First-principles data

| crystal | space group | case | theory | result | experiment |
|---|---|---|---|---|---|
| La2MoO6 | I-42m | at 6 GPa | DFT-HSE06 | theoretical smallest direct gap 5.027 eV; median energy of the optical transitions 9.574 eV | La2MoO6 (I-42m) at ambient pressure: band gap 3.65 eV (powder, absorption edge from reflection spectrum) |
| Sn5CdSe6 | C2/m | - | DFT-HSE06 | theoretical smallest direct gap 0.413 eV | - |